Relaxed structures from a DFT study of Hf on Al's site in AlSb (F-43m)

They can include metastable forms and reference structures, such as a clean host or a free molecule. Learned potentials proposed many of the starting structures, and made any amorphous part.

A periodic cell (Al26HfSb27, charge -3), relaxed in r2SCAN+rVV10 with forces of up to 0.13 eV/Å left:
54
Lattice="9.2372 0 -9.2372 0 9.2372 -9.2372 9.2372 9.2372 0" pbc="T T T"
Al 12.233 12.227 -18.425
Al 15.38 15.378 -18.37
Sb 10.535 10.591 -17.185
Sb 17.023 17.03 -16.99
Sb 13.816 13.806 -16.937
Al 12.22 9.337 -15.498
Al 9.291 12.23 -15.488
Al 15.405 12.316 -15.375
Al 12.334 15.387 -15.374
Al 18.436 15.414 -15.419
Al 15.422 18.44 -15.411
Sb 10.791 7.714 -13.867
Sb 13.852 10.746 -13.865
Sb 7.697 10.806 -13.851
Sb 10.768 13.812 -13.891
Sb 16.959 13.851 -13.832
Sb 13.871 16.94 -13.842
Al 9.228 3.044 -12.262
Al 6.177 6.159 -12.302
Al 12.361 6.232 -12.265
Al 9.257 9.261 -12.319
Al 12.341 12.319 -12.318
Al 6.211 12.374 -12.271
Al 9.367 15.403 -12.317
Al 12.309 18.448 -12.288
Al 15.48 9.415 -12.235
Sb 10.811 4.637 -10.776
Sb 7.723 7.712 -10.758
Sb 4.638 10.808 -10.78
Sb 13.877 13.854 -10.761
Sb 13.867 7.81 -10.714
Sb 10.805 10.79 -10.747
Sb 7.769 13.845 -10.698
Sb 10.733 17.068 -10.668
Sb 17.193 10.725 -10.524
Al 15.448 12.281 -9.264
Al 12.297 15.422 -9.284
Al 9.262 6.152 -9.216
Al 6.167 9.261 -9.22
Al 12.344 9.266 -9.183
Al 9.299 12.336 -9.189
Sb 7.698 4.634 -7.674
Sb 4.616 7.716 -7.687
Sb 10.805 7.709 -7.673
Sb 7.741 10.791 -7.676
Sb 13.881 10.821 -7.657
Sb 10.827 13.881 -7.657
Al 3.142 3.132 -6.109
Al 6.212 6.227 -6.121
Al 9.304 9.267 -6.129
Sb 4.673 4.689 -4.568
Sb 7.76 7.812 -4.618
Sb 10.832 10.827 -4.6
Hf 7.81 7.802 -1.435

A periodic cell (Al26HfSb27, atomic moments summing to 0.5 μB), relaxed in r2SCAN+rVV10 with forces of up to 0.32 eV/Å left:
54
Lattice="9.2372 0 -9.2372 0 9.2372 -9.2372 9.2372 9.2372 0" pbc="T T T"
Al 12.21 12.212 -18.436
Al 15.281 15.357 -18.282
Sb 10.531 10.578 -17.189
Sb 13.781 13.734 -16.886
Sb 16.973 16.987 -16.944
Al 12.208 9.341 -15.51
Al 9.28 12.211 -15.512
Al 9.246 6.179 -15.371
Al 6.157 9.249 -15.378
Al 12.34 15.395 -15.381
Al 15.43 12.308 -15.346
Sb 10.8 7.751 -13.857
Sb 13.835 10.747 -13.89
Sb 10.837 13.729 -13.945
Sb 7.717 10.812 -13.843
Sb 16.958 13.862 -13.822
Sb 13.876 16.928 -13.839
Al 9.448 15.347 -12.433
Al 9.265 3.089 -12.266
Al 6.188 6.17 -12.292
Al 12.339 6.21 -12.308
Al 3.102 9.25 -12.316
Al 9.246 9.257 -12.308
Al 12.374 12.303 -12.293
Al 15.463 9.457 -12.244
Sb 10.823 4.658 -10.754
Sb 7.721 7.72 -10.758
Sb 4.641 10.813 -10.761
Sb 10.792 10.796 -10.762
Sb 13.893 13.861 -10.763
Sb 7.733 13.953 -10.753
Sb 13.903 7.747 -10.725
Sb 10.773 16.984 -10.742
Sb 17.18 10.763 -10.535
Al 6.207 3.087 -9.216
Al 3.109 6.178 -9.232
Al 9.253 6.168 -9.224
Al 6.174 9.257 -9.231
Al 12.337 9.283 -9.179
Al 9.281 12.353 -9.2
Sb 7.722 4.656 -7.657
Sb 10.799 7.704 -7.677
Sb 4.624 7.751 -7.678
Sb 7.722 10.794 -7.686
Sb 13.878 10.824 -7.664
Sb 10.806 13.899 -7.673
Al 3.106 3.128 -6.132
Al 6.173 6.212 -6.136
Al 9.299 9.28 -6.135
Sb 4.642 4.678 -4.599
Sb 7.759 7.74 -4.563
Sb 10.814 10.824 -4.595
Al 6.171 3.13 -3.073
Hf 7.893 7.831 -1.349

A periodic cell (Al26HfSb27, charge -1), relaxed in HSE06:
54
Lattice="9.2372 0 -9.2372 0 9.2372 -9.2372 9.2372 9.2372 0" pbc="T T T"
Al 12.204 12.197 -18.422
Al 15.25 15.402 -18.279
Sb 10.544 10.547 -17.177
Sb 16.999 16.999 -16.994
Sb 13.799 13.719 -16.896
Al 12.233 9.357 -15.487
Al 9.288 12.194 -15.523
Al 9.229 6.207 -15.39
Al 12.35 15.367 -15.383
Al 15.401 18.452 -15.416
Sb 10.8 7.751 -13.861
Sb 7.698 10.806 -13.86
Sb 10.842 13.703 -13.944
Sb 13.882 10.723 -13.848
Sb 16.97 13.871 -13.827
Sb 13.865 16.939 -13.847
Al 9.469 15.363 -12.467
Al 9.245 3.075 -12.259
Al 6.178 6.169 -12.3
Al 12.332 6.221 -12.29
Al 9.242 9.264 -12.316
Al 12.388 12.286 -12.287
Al 12.3 18.451 -12.303
Al 15.493 9.423 -12.191
Sb 10.817 4.642 -10.758
Sb 7.719 7.719 -10.759
Sb 4.624 10.805 -10.777
Sb 10.789 10.795 -10.751
Sb 13.886 13.869 -10.751
Sb 7.744 13.994 -10.754
Sb 13.849 7.762 -10.689
Sb 10.71 16.986 -10.725
Sb 17.22 10.777 -10.503
Al 3.084 6.204 -9.254
Al 6.212 3.067 -9.244
Al 9.255 6.161 -9.22
Al 6.167 9.263 -9.232
Al 12.329 9.283 -9.156
Al 9.274 12.374 -9.212
Sb 7.711 4.64 -7.664
Sb 4.62 7.747 -7.679
Sb 10.806 7.695 -7.666
Sb 7.738 10.793 -7.689
Sb 13.879 10.836 -7.66
Sb 10.804 13.915 -7.673
Al 3.108 3.142 -6.126
Al 6.191 6.225 -6.135
Al 9.318 9.274 -6.133
Al 6.203 12.294 -6.101
Sb 4.648 4.698 -4.589
Sb 7.804 7.74 -4.593
Sb 10.817 10.832 -4.59
Al 6.183 3.143 -3.058
Hf 7.837 7.846 -1.399

A periodic cell (Al26HfSb27, charge -1, net moment 2 μB), relaxed in HSE06:
54
Lattice="9.2372 0 -9.2372 0 9.2372 -9.2372 9.2372 9.2372 0" pbc="T T T"
Al 12.212 12.2 -18.409
Al 15.362 15.354 -18.305
Sb 10.537 10.548 -17.186
Sb 16.996 17.009 -16.956
Sb 13.793 13.767 -16.918
Al 12.214 9.337 -15.507
Al 9.31 12.198 -15.51
Al 9.218 6.191 -15.389
Al 6.181 9.229 -15.395
Al 15.418 12.324 -15.361
Al 12.341 15.385 -15.377
Sb 10.8 7.741 -13.857
Sb 7.704 10.813 -13.855
Sb 13.825 10.763 -13.896
Sb 10.797 13.768 -13.928
Sb 16.964 13.859 -13.822
Sb 13.873 16.946 -13.843
Al 9.416 15.356 -12.351
Al 9.249 3.076 -12.258
Al 6.178 6.168 -12.3
Al 12.349 6.214 -12.288
Al 3.085 9.228 -12.292
Al 9.244 9.263 -12.316
Al 15.448 9.469 -12.269
Al 12.357 12.323 -12.306
Sb 7.719 7.719 -10.76
Sb 4.63 10.813 -10.773
Sb 10.805 10.789 -10.762
Sb 13.892 13.857 -10.753
Sb 10.825 4.642 -10.75
Sb 13.92 7.757 -10.721
Sb 7.753 13.889 -10.731
Sb 10.758 17.011 -10.718
Sb 17.143 10.754 -10.572
Al 3.09 6.192 -9.261
Al 6.216 3.074 -9.23
Al 9.256 6.164 -9.22
Al 6.166 9.261 -9.232
Al 12.35 9.279 -9.185
Al 9.289 12.339 -9.194
Sb 7.726 4.638 -7.655
Sb 4.625 7.736 -7.679
Sb 10.805 7.709 -7.676
Sb 7.724 10.789 -7.675
Sb 13.886 10.823 -7.657
Sb 10.801 13.915 -7.678
Al 3.098 3.131 -6.139
Al 6.192 6.211 -6.128
Al 9.297 9.277 -6.125
Sb 4.643 4.673 -4.597
Sb 7.762 7.752 -4.559
Sb 10.821 10.821 -4.586
Al 6.182 3.13 -3.062
Hf 7.862 7.858 -1.37

A periodic cell (Al26HfSb27, charge -2, net moment 3 μB), relaxed in HSE06 with forces of up to 0.10 eV/Å left:
54
Lattice="9.2372 0 -9.2372 0 9.2372 -9.2372 9.2372 9.2372 0" pbc="T T T"
Al 12.2 12.2 -18.408
Al 15.384 15.381 -18.263
Sb 10.517 10.537 -17.203
Sb 17.028 17.054 -16.977
Sb 13.794 13.773 -16.929
Al 12.205 9.343 -15.514
Al 9.311 12.201 -15.519
Al 6.196 9.215 -15.408
Al 15.412 12.319 -15.368
Al 12.335 15.39 -15.382
Al 18.438 15.441 -15.41
Sb 10.802 7.725 -13.868
Sb 7.711 10.81 -13.859
Sb 13.825 10.76 -13.892
Sb 10.788 13.775 -13.922
Sb 16.97 13.854 -13.829
Sb 13.87 16.951 -13.844
Al 6.175 6.159 -12.304
Al 12.365 6.225 -12.279
Al 3.07 9.216 -12.278
Al 9.257 9.259 -12.32
Al 15.464 9.483 -12.257
Al 12.348 12.319 -12.306
Al 6.197 12.362 -12.284
Al 9.458 15.384 -12.329
Al 9.226 3.057 -12.243
Sb 10.822 4.642 -10.767
Sb 7.72 7.716 -10.76
Sb 4.625 10.81 -10.768
Sb 13.947 7.753 -10.734
Sb 10.802 10.787 -10.745
Sb 7.738 13.925 -10.743
Sb 13.886 13.855 -10.747
Sb 10.738 17.06 -10.679
Sb 17.164 10.725 -10.55
Al 6.233 3.057 -9.252
Al 12.306 15.441 -9.276
Al 9.264 6.16 -9.215
Al 6.163 9.259 -9.221
Al 12.376 9.257 -9.196
Al 9.27 12.358 -9.21
Sb 7.713 4.641 -7.658
Sb 4.615 7.725 -7.677
Sb 10.804 7.727 -7.677
Sb 7.738 10.787 -7.677
Sb 13.898 10.822 -7.662
Sb 10.804 13.909 -7.674
Al 3.107 3.123 -6.134
Al 6.202 6.224 -6.114
Al 9.287 9.259 -6.103
Sb 4.654 4.671 -4.588
Sb 10.818 10.824 -4.579
Sb 7.749 7.752 -4.534
Hf 7.795 7.78 -1.445

A periodic cell (Al26HfSb27, charge +1), relaxed in DD-RSH-CAM:
54
Lattice="9.2372 0 -9.2372 0 9.2372 -9.2372 9.2372 9.2372 0" pbc="T T T"
Sb 10.798 10.82 -16.919
Sb 13.841 13.843 -16.927
Sb 16.823 16.843 -16.816
Sb 13.854 10.798 -13.858
Sb 10.785 13.842 -13.871
Sb 13.855 16.934 -13.855
Sb 10.78 7.712 -13.847
Sb 7.705 10.787 -13.839
Sb 16.928 13.846 -13.842
Al 6.165 6.166 -12.307
Al 9.238 9.238 -12.306
Al 12.31 12.314 -12.308
Sb 10.897 16.843 -10.884
Sb 10.78 4.64 -10.777
Sb 7.7 7.703 -10.774
Sb 13.851 7.711 -10.777
Sb 4.638 10.788 -10.771
Sb 10.776 10.78 -10.774
Sb 16.898 10.845 -10.808
Sb 13.868 13.846 -10.781
Sb 7.706 13.859 -10.769
Hf 9.22 18.357 -9.253
Al 6.14 3.106 -9.2
Al 3.128 6.121 -9.202
Al 9.237 6.167 -9.236
Al 6.168 9.238 -9.235
Al 12.308 9.238 -9.237
Al 9.238 12.308 -9.236
Sb 7.699 4.639 -7.693
Sb 4.628 7.711 -7.692
Sb 10.775 7.703 -7.699
Sb 7.7 10.78 -7.697
Sb 13.838 10.786 -7.7
Sb 10.771 13.856 -7.701
Al 3.077 3.091 -6.156
Al 12.31 6.165 -6.165
Al 9.237 9.237 -6.166
Al 6.166 12.314 -6.164
Al 6.118 0.054 -6.115
Al 9.212 3.097 -6.147
Al 0.03 6.122 -6.108
Al 6.156 6.164 -6.149
Al 3.096 9.236 -6.141
Sb 4.619 4.625 -4.617
Sb 7.699 7.711 -4.62
Sb 10.77 10.785 -4.632
Al 3.121 0.054 -3.117
Al 0.032 3.105 -3.094
Al 6.162 3.093 -3.077
Al 9.217 6.121 -3.124
Al 3.086 6.165 -3.082
Al 6.137 9.236 -3.1
Al 3.092 3.098 -0.03
Al 6.113 6.121 -0.025

A periodic cell (Al26HfSb27, charge -2, net moment 1 μB), relaxed in DD-RSH-CAM:
54
Lattice="9.2372 0 -9.2372 0 9.2372 -9.2372 9.2372 9.2372 0" pbc="T T T"
Al 12.211 12.206 -18.415
Al 15.324 15.398 -18.312
Sb 10.531 10.55 -17.191
Sb 17.028 17.03 -16.994
Sb 13.805 13.763 -16.92
Al 12.222 9.35 -15.498
Al 9.302 12.205 -15.513
Al 15.42 12.306 -15.356
Al 12.345 15.379 -15.377
Al 18.446 15.433 -15.407
Al 15.422 18.445 -15.416
Sb 10.797 7.731 -13.868
Sb 13.86 10.737 -13.862
Sb 7.703 10.808 -13.859
Sb 10.801 13.759 -13.921
Sb 16.967 13.86 -13.83
Sb 13.87 16.95 -13.843
Al 9.421 15.388 -12.383
Al 9.229 3.058 -12.255
Al 6.176 6.163 -12.303
Al 12.347 6.225 -12.277
Al 9.25 9.26 -12.32
Al 12.362 12.304 -12.304
Al 6.2 12.374 -12.281
Al 12.302 18.446 -12.285
Al 15.482 9.422 -12.223
Sb 10.816 4.636 -10.768
Sb 7.721 7.714 -10.759
Sb 4.628 10.809 -10.774
Sb 13.882 13.861 -10.752
Sb 13.858 7.782 -10.699
Sb 10.797 10.79 -10.749
Sb 7.76 13.927 -10.729
Sb 10.715 17.032 -10.685
Sb 17.202 10.752 -10.518
Al 6.218 3.055 -9.257
Al 12.307 15.435 -9.271
Al 9.26 6.154 -9.217
Al 6.165 9.259 -9.227
Al 12.342 9.274 -9.168
Al 9.283 12.353 -9.201
Sb 7.707 4.633 -7.667
Sb 4.614 7.731 -7.682
Sb 10.807 7.704 -7.67
Sb 7.737 10.789 -7.681
Sb 13.887 10.829 -7.66
Sb 10.813 13.9 -7.666
Al 3.122 3.13 -6.117
Al 6.203 6.226 -6.128
Al 9.312 9.27 -6.129
Sb 4.66 4.691 -4.58
Sb 7.788 7.77 -4.605
Sb 10.821 10.828 -4.586
Hf 7.813 7.833 -1.421

A periodic cell (Al26HfSb27, net moment 1 μB), relaxed in DD-RSH-CAM with forces of up to 0.18 eV/Å left:
54
Lattice="9.2372 0 -9.2372 0 9.2372 -9.2372 9.2372 9.2372 0" pbc="T T T"
Sb 10.828 10.848 -16.872
Sb 13.829 13.836 -16.925
Sb 16.817 16.827 -16.852
Sb 10.776 7.707 -13.859
Sb 7.699 10.783 -13.854
Sb 13.854 10.795 -13.856
Sb 10.78 13.855 -13.853
Sb 16.932 13.856 -13.856
Sb 13.855 16.938 -13.857
Al 6.163 6.163 -12.317
Al 12.317 6.169 -12.319
Al 9.238 9.24 -12.316
Al 15.373 9.247 -12.333
Al 12.315 12.316 -12.309
Sb 10.893 16.841 -10.853
Sb 10.781 4.634 -10.779
Sb 7.701 7.702 -10.776
Sb 13.855 7.704 -10.777
Sb 4.625 10.787 -10.778
Sb 10.777 10.778 -10.772
Sb 16.883 10.858 -10.847
Sb 13.88 13.842 -10.784
Sb 7.697 13.859 -10.771
Al 6.15 3.092 -9.227
Al 3.128 6.116 -9.233
Al 15.342 6.109 -9.239
Al 9.239 6.162 -9.234
Al 6.16 9.239 -9.241
Al 12.319 9.238 -9.232
Al 9.237 12.315 -9.236
Hf 9.227 18.412 -9.236
Sb 7.695 4.632 -7.694
Sb 4.626 7.703 -7.697
Sb 10.776 7.705 -7.694
Sb 7.7 10.777 -7.698
Sb 13.851 10.787 -7.693
Sb 10.779 13.858 -7.702
Al 3.08 3.088 -6.155
Al 6.16 6.167 -6.153
Al 12.311 6.161 -6.156
Al 9.237 9.238 -6.153
Al 6.161 12.316 -6.162
Al 6.134 0.015 -6.135
Al 9.227 3.104 -6.139
Al 0.013 6.135 -6.139
Al 3.101 9.244 -6.144
Sb 4.621 4.628 -4.615
Sb 7.697 7.705 -4.609
Sb 10.78 10.783 -4.622
Al 3.106 0.016 -3.101
Al 0.018 3.107 -3.102
Al 6.163 3.084 -3.079
Al 9.23 6.137 -3.095
Al 3.085 3.089 -0.009

A periodic cell (Al26HfSb27, charge -3), relaxed in DD-RSH-CAM:
54
Lattice="9.2372 0 -9.2372 0 9.2372 -9.2372 9.2372 9.2372 0" pbc="T T T"
Al 15.521 15.529 -18.372
Hf 9.678 9.648 -17.988
Sb 13.944 13.928 -16.933
Sb 17.025 17.059 -16.777
Sb 11.329 11.23 -16.404
Al 9.194 6.137 -15.294
Al 6.09 9.201 -15.29
Al 15.288 12.224 -15.327
Al 12.23 15.269 -15.348
Sb 10.531 13.68 -14.062
Sb 13.71 10.549 -14.006
Sb 10.78 7.698 -13.811
Sb 7.635 10.793 -13.801
Sb 16.878 13.791 -13.838
Sb 13.754 16.879 -13.835
Al 12.286 12.295 -12.562
Al 9.402 15.39 -12.362
Al 9.249 3.107 -12.295
Al 12.395 6.255 -12.261
Al 3.064 9.237 -12.289
Al 9.243 9.271 -12.313
Al 15.439 9.458 -12.32
Al 6.21 12.402 -12.257
Al 15.373 15.377 -12.313
Sb 13.795 13.777 -10.913
Sb 10.831 4.668 -10.78
Sb 7.714 7.701 -10.788
Sb 4.665 10.805 -10.793
Sb 10.811 10.838 -10.801
Sb 13.976 7.801 -10.738
Sb 17.063 10.814 -10.674
Sb 7.769 13.975 -10.739
Sb 10.745 17.011 -10.711
Al 12.39 15.402 -9.356
Al 6.189 3.183 -9.315
Al 3.172 12.379 -9.254
Al 9.273 6.186 -9.225
Al 6.203 9.262 -9.237
Al 12.359 9.304 -9.23
Al 9.281 12.37 -9.222
Sb 4.71 7.638 -7.758
Sb 7.69 4.696 -7.693
Sb 10.832 7.726 -7.686
Sb 7.721 10.825 -7.681
Sb 13.935 10.843 -7.688
Sb 10.815 13.963 -7.691
Al 2.275 8.424 -7.061
Al 8.518 2.258 -6.995
Al 3.121 3.146 -6.172
Al 9.262 9.256 -6.151
Al 6.219 6.221 -6.095
Sb 4.651 4.678 -4.583
Sb 10.817 10.831 -4.626
Sb 7.75 7.769 -4.531

A periodic cell (Al26HfSb27, charge -1), relaxed in DD-RSH-CAM:
54
Lattice="9.2372 0 -9.2372 0 9.2372 -9.2372 9.2372 9.2372 0" pbc="T T T"
Al 12.2 12.193 -18.425
Al 15.249 15.402 -18.277
Sb 10.532 10.539 -17.189
Sb 17.006 17.005 -16.994
Sb 13.797 13.716 -16.897
Al 12.228 9.358 -15.492
Al 9.285 12.191 -15.527
Al 9.23 6.206 -15.388
Al 12.35 15.367 -15.382
Al 15.401 18.452 -15.416
Sb 10.801 7.753 -13.861
Sb 13.879 10.722 -13.852
Sb 7.697 10.806 -13.859
Sb 10.841 13.701 -13.946
Sb 16.97 13.87 -13.825
Sb 13.866 16.939 -13.847
Al 9.471 15.364 -12.466
Al 9.244 3.073 -12.256
Al 6.179 6.17 -12.3
Al 12.333 6.223 -12.289
Al 9.242 9.265 -12.316
Al 12.388 12.285 -12.287
Al 12.301 18.452 -12.303
Al 15.493 9.429 -12.191
Sb 10.818 4.643 -10.758
Sb 7.72 7.72 -10.759
Sb 4.625 10.806 -10.777
Sb 10.789 10.795 -10.751
Sb 13.887 13.868 -10.751
Sb 7.745 13.992 -10.752
Sb 13.851 7.766 -10.691
Sb 10.711 16.992 -10.718
Sb 17.231 10.771 -10.492
Al 3.087 6.203 -9.254
Al 6.213 3.065 -9.244
Al 9.255 6.16 -9.22
Al 6.167 9.264 -9.232
Al 12.329 9.283 -9.156
Al 9.275 12.373 -9.211
Sb 7.71 4.641 -7.664
Sb 4.619 7.749 -7.678
Sb 10.806 7.694 -7.666
Sb 7.738 10.793 -7.689
Sb 13.878 10.838 -7.659
Sb 10.804 13.916 -7.673
Al 3.108 3.143 -6.125
Al 6.19 6.226 -6.134
Al 9.318 9.274 -6.133
Al 6.203 12.294 -6.101
Sb 4.648 4.699 -4.588
Sb 7.802 7.743 -4.592
Sb 10.817 10.833 -4.59
Al 6.184 3.144 -3.057
Hf 7.835 7.837 -1.402

A periodic cell (Al26HfSb27, charge -1, net moment 2 μB), relaxed in DD-RSH-CAM:
54
Lattice="9.2372 0 -9.2372 0 9.2372 -9.2372 9.2372 9.2372 0" pbc="T T T"
Al 12.208 12.197 -18.413
Al 15.36 15.352 -18.303
Sb 10.521 10.541 -17.202
Sb 17.002 17.014 -16.957
Sb 13.789 13.764 -16.919
Al 12.208 9.338 -15.514
Al 9.306 12.195 -15.514
Al 9.217 6.19 -15.387
Al 6.181 9.229 -15.394
Al 15.418 12.323 -15.361
Al 12.34 15.384 -15.377
Sb 10.799 7.742 -13.859
Sb 7.704 10.814 -13.854
Sb 13.822 10.762 -13.899
Sb 10.796 13.764 -13.931
Sb 16.964 13.857 -13.82
Sb 13.872 16.944 -13.843
Al 9.418 15.355 -12.352
Al 9.25 3.075 -12.255
Al 6.179 6.168 -12.299
Al 12.351 6.218 -12.289
Al 3.086 9.228 -12.292
Al 9.244 9.263 -12.316
Al 15.452 9.479 -12.266
Al 12.357 12.323 -12.306
Sb 10.827 4.646 -10.752
Sb 7.719 7.719 -10.76
Sb 4.631 10.814 -10.773
Sb 10.805 10.79 -10.761
Sb 13.894 13.855 -10.754
Sb 13.921 7.76 -10.721
Sb 7.754 13.889 -10.73
Sb 10.758 17.016 -10.711
Sb 17.163 10.751 -10.551
Al 3.092 6.19 -9.262
Al 6.219 3.073 -9.229
Al 9.256 6.163 -9.22
Al 6.166 9.261 -9.232
Al 12.35 9.279 -9.185
Al 9.29 12.339 -9.194
Sb 7.724 4.642 -7.654
Sb 4.624 7.737 -7.679
Sb 10.805 7.708 -7.675
Sb 7.725 10.789 -7.676
Sb 13.885 10.823 -7.658
Sb 10.802 13.915 -7.677
Al 3.099 3.131 -6.138
Al 6.192 6.215 -6.125
Al 9.297 9.277 -6.125
Sb 4.643 4.675 -4.596
Sb 7.761 7.755 -4.558
Sb 10.821 10.821 -4.586
Al 6.182 3.132 -3.062
Hf 7.859 7.849 -1.374

A periodic cell (Al26HfSb27, charge -2, net moment 3 μB), relaxed in DD-RSH-CAM:
54
Lattice="9.2372 0 -9.2372 0 9.2372 -9.2372 9.2372 9.2372 0" pbc="T T T"
Al 12.204 12.2 -18.417
Al 15.38 15.376 -18.262
Sb 10.514 10.542 -17.206
Sb 17.023 17.051 -16.965
Sb 13.79 13.77 -16.926
Al 12.203 9.337 -15.516
Al 9.303 12.2 -15.515
Al 9.208 6.198 -15.406
Al 6.19 9.221 -15.402
Al 15.412 12.32 -15.368
Al 12.335 15.391 -15.381
Sb 10.803 7.725 -13.861
Sb 7.709 10.809 -13.85
Sb 13.82 10.761 -13.897
Sb 10.79 13.772 -13.926
Sb 16.967 13.857 -13.829
Sb 13.871 16.947 -13.843
Al 6.176 6.16 -12.302
Al 12.366 6.221 -12.278
Al 3.077 9.222 -12.285
Al 9.258 9.259 -12.316
Al 15.459 9.485 -12.262
Al 12.348 12.32 -12.306
Al 6.195 12.365 -12.286
Al 9.459 15.38 -12.333
Al 9.232 3.062 -12.249
Sb 10.82 4.645 -10.763
Sb 7.719 7.717 -10.761
Sb 4.633 10.809 -10.77
Sb 13.886 13.856 -10.75
Sb 13.945 7.753 -10.735
Sb 10.804 10.788 -10.746
Sb 7.739 13.923 -10.743
Sb 10.749 17.059 -10.683
Sb 17.161 10.735 -10.553
Al 3.074 6.199 -9.27
Al 6.228 3.062 -9.247
Al 9.263 6.165 -9.216
Al 6.166 9.259 -9.221
Al 12.373 9.258 -9.197
Al 9.27 12.355 -9.211
Sb 7.717 4.644 -7.66
Sb 4.621 7.725 -7.676
Sb 10.804 7.726 -7.676
Sb 7.736 10.789 -7.675
Sb 13.892 10.823 -7.663
Sb 10.805 13.903 -7.674
Al 3.109 3.124 -6.132
Al 6.203 6.22 -6.113
Al 9.287 9.259 -6.106
Sb 4.654 4.672 -4.588
Sb 10.818 10.824 -4.584
Sb 7.748 7.752 -4.536
Hf 7.794 7.777 -1.447

A periodic cell (Al26HfSb27, charge +1), relaxed in HSE06:
54
Lattice="9.2372 0 -9.2372 0 9.2372 -9.2372 9.2372 9.2372 0" pbc="T T T"
Sb 10.796 10.831 -16.912
Sb 13.843 13.844 -16.924
Sb 16.824 16.851 -16.824
Sb 10.784 7.704 -13.853
Sb 13.851 10.804 -13.863
Sb 10.784 13.849 -13.865
Sb 13.855 16.935 -13.856
Sb 7.71 10.781 -13.838
Sb 16.92 13.848 -13.848
Al 6.166 6.167 -12.308
Al 9.244 9.23 -12.308
Al 6.166 12.322 -12.316
Al 12.308 12.311 -12.309
Sb 10.893 16.849 -10.885
Sb 10.781 4.634 -10.783
Sb 7.704 7.7 -10.775
Sb 13.853 7.705 -10.785
Sb 4.639 10.784 -10.768
Sb 10.779 10.773 -10.775
Sb 16.889 10.847 -10.812
Sb 7.706 13.852 -10.768
Sb 13.862 13.851 -10.787
Hf 9.223 18.372 -9.254
Al 6.134 3.111 -9.205
Al 3.124 6.123 -9.201
Al 9.243 6.164 -9.24
Al 6.171 9.232 -9.237
Al 12.313 9.231 -9.24
Al 9.243 12.303 -9.238
Sb 7.7 4.638 -7.698
Sb 4.629 7.71 -7.691
Sb 10.778 7.7 -7.702
Sb 7.705 10.774 -7.701
Sb 13.839 10.783 -7.704
Sb 10.77 13.852 -7.7
Al 3.083 3.085 -6.158
Al 6.159 6.158 -6.153
Al 12.31 6.165 -6.165
Al 9.242 9.233 -6.168
Al 6.17 12.308 -6.171
Al 6.119 0.054 -6.116
Al 9.21 3.104 -6.14
Al 0.026 6.12 -6.113
Al 3.096 9.237 -6.143
Sb 4.627 4.616 -4.621
Sb 7.695 7.712 -4.624
Sb 10.769 10.785 -4.634
Al 3.121 0.057 -3.118
Al 0.025 3.108 -3.102
Al 9.209 6.123 -3.121
Al 3.091 6.154 -3.09
Al 6.131 9.239 -3.108
Al 3.096 3.1 -0.029
Al 6.114 6.118 -0.027
